Crystal; Symmetry; Functional; Emission energy E_em of Mn²⁺ [eV]
Mg2ZnS3; #9; a hybrid's calculation of manganese's light (HSE06 ΔSCF on r2SCAN+U's structure, scaled to measurement); 2.177